Simulation summary

## Si8C7Ge (Amm2), N substituting for C (site 1 of 4), 1 in 14
r²SCAN results
a-axis length: 6.388 Å
b lattice parameter: 6.365 Å
c lattice constant: 8.932 Å
mean dopant-site bond length (CN = 4): 1.945 Å
per-atom volume change ΔV/V<sub>0</sub>: -0.751 %

## tetragonal ordered Fe<sub>2</sub>Ga<sub>0.5</sub>Al<sub>2.5</sub> (P4/mmm), Li<sub>Ga</sub> center, 1 of 4 replaced
GGA-PBEsol results
a-axis length: 2.886 Å
c lattice constant: 14.70 Å
mean dopant-site bond length (CN = 14): 2.834 Å
per-atom volume change ΔV/V<sub>0</sub>: 0.007 %

## orthorhombic Zr<sub>5</sub>Rh<sub>2</sub>Pt (Fmmm), Fe<sub>Rh</sub> center, 1 of 8 replaced
r²SCAN results
a-axis length: 10.11 Å
b lattice parameter: 9.314 Å
c lattice constant: 13.31 Å
mean dopant-site bond length (CN = 9): 2.719 Å
per-atom volume change ΔV/V<sub>0</sub>: -0.821 %

## triclinic As<sub>5</sub>Te<sub>7</sub>I (P1)
rev-vdW-DF2 results
a-axis length: 4.039 Å
b lattice parameter: 7.444 Å
c lattice constant: 13.69 Å

## MgAl2O4 spinel (Fd-3m), Pd substituting for Al, 1 in 16
HSE results
a-axis length: 8.114 Å
mean dopant-site bond length (CN = 6): 2.075 Å
per-atom volume change ΔV/V<sub>0</sub>: 1.385 %

## rhombohedral Zr<sub>3</sub>O (R-3c)
r²SCAN results
a-axis length: 5.657 Å
c lattice constant: 15.59 Å
calculated density: 6.680 g/cm^3
average nearest-neighbour interatomic distance: 2.271 Å
mean interatomic distance between zirconium and its 2 nearest neighbouring atoms: 2.271 Å
expt.: a = 5.63, c = 15.592 Å (diffraction)

## MnCr2SnO6 (R3), Fe substituting for Cr (site 2 of 2), 1 in 8
r²SCAN results
a-axis length: 5.174 Å
c lattice constant: 13.85 Å
mean dopant-site bond length (CN = 6): 2.043 Å
per-atom volume change ΔV/V<sub>0</sub>: 0.389 %

## orthorhombic Mg<sub>3</sub>ZrAu<sub>2</sub> (Pmc2<sub>1</sub>)
GGA-PBEsol results
a-axis length: 4.600 Å
b lattice parameter: 8.450 Å
c lattice constant: 5.824 Å

## orthorhombic Zr<sub>2</sub>CuP (Amm2)
r²SCAN results
a-axis length: 3.668 Å
b lattice parameter: 3.725 Å
c lattice constant: 10.01 Å

## hexagonal LaRhGa (P-62m)
r²SCAN results
a-axis length: 7.232 Å
c lattice constant: 4.134 Å
calculated density: 8.289 g/cm^3
average nearest-neighbour interatomic distance: 2.813 Å
closest atom–atom distance: 2.651 Å

## orthorhombic Au<sub>3</sub>Mg<sub>4</sub> (Fmmm)
r²SCAN results
a-axis length: 5.000 Å
b lattice parameter: 5.003 Å
c lattice constant: 20.71 Å
calculated density: 8.822 g/cm^3
average nearest-neighbour interatomic distance: 2.777 Å
mean interatomic distance between magnesium and its 10 nearest neighbouring atoms: 2.937 Å

## Y2Cu3GaGe4 (P-4m2)
r²SCAN results
a-axis length: 4.098 Å
c lattice constant: 10.31 Å

## cubic Cs2AgIrCl6 (Fm-3m)
HSE results
a-axis length: 10.31 Å
calculated density: 4.723 g/cm^3
average nearest-neighbour interatomic distance: 2.667 Å
closest atom–atom distance: 2.369 Å

## La2OSe2 (Ibam), Te substituting for Se, 1 in 12
GGA-PBEsol results
a-axis length: 6.498 Å
b lattice parameter: 12.16 Å
c lattice constant: 6.031 Å
mean dopant-site bond length (CN = 7): 3.216 Å
per-atom volume change ΔV/V<sub>0</sub>: 1.354 %

## tetragonal Sc<sub>12</sub>ZrIn<sub>3</sub> (P4/mmm), Zn<sub>In</sub> center (site 2 of 2), 1 of 6 replaced
r²SCAN results
a-axis length: 4.507 Å
c lattice constant: 18.31 Å
mean dopant-site bond length (CN = 12): 3.174 Å
per-atom volume change ΔV/V<sub>0</sub>: -1.008 %

## V7Ge (Pm-3), Sn substituting for Ge, 1 in 4
r²SCAN results
a-axis length: 4.765 Å
mean dopant-site bond length (CN = 12): 2.737 Å
per-atom volume change ΔV/V<sub>0</sub>: 1.622 %